Computed values

PdBiAs [P213] was studied in DFT (r2SCAN), where its volume equals 21.9 Å³ per atom.

Within DFT (PBEsol), Lu3Sc3In2O [Fmm2] is found to have a volume of 20.8 Å³ per atom.

σ-nickel pyrophosphate [P21/c] was studied in DFT (PBEsol) (remark: not the ground state), where its volume equals 10.2 Å³ per atom. As measured, it has a volume of 10.71 Å³/atom (diffraction).

BaMgLa2O5 [Immm] was studied in WC, where its volume equals 15.3 Å³ per atom.

Within rigid-ion Morse (force field), ZrSnO4 [C2/c] is found to have a volume of 11.8 Å³ per atom.

CdHg5O6 [P-1] was studied in r2SCAN+D3(BJ), where its volume equals 15.5 Å³ per atom.

Zr2Ru3NiSi3 [Amm2] was studied in MS1, where its volume equals 14.8 Å³ per atom.

Within MACE-MPA-0 (machine-learned potential), MnFe3B4 [Pc] is found to have a volume of 7.7 Å³ per atom.

Within PET-OMAD-S (machine-learned potential), K2SbBr5 [C2] is found to have a volume of 41.4 Å³ per atom.

Within EAM (force field), Ti6CoCu [I4/mmm] is found to have a volume of 16.1 Å³ per atom.

Within N12, Zr2S [P-3m1] is found to have a volume of 19.6 Å³ per atom.

Within DFT (r2SCAN), K2ScSbTe4 [P2/m] is found to have a volume of 34.3 Å³ per atom.

Within PET-MAD-S 1.6 (machine-learned potential), Ag3Hg2In3Te4Se4 [P2] is found to have a volume of 31.3 Å³ per atom.

Within DFT (r2SCAN), Ta3Zn2N [P4132] is found to have a volume of 14.0 Å³ per atom.

Within DFT (PBEsol), LiMgPdSn [F-43m] is found to have a volume of 16.6 Å³ per atom. In the lab, LiMgPdSn (F-43m) shows a volume of 16.54 Å³/atom (diffraction).

HfTi3Cr2Ir2 [I4mm] was studied in optPBE-vdW, where its volume equals 15.1 Å³ per atom.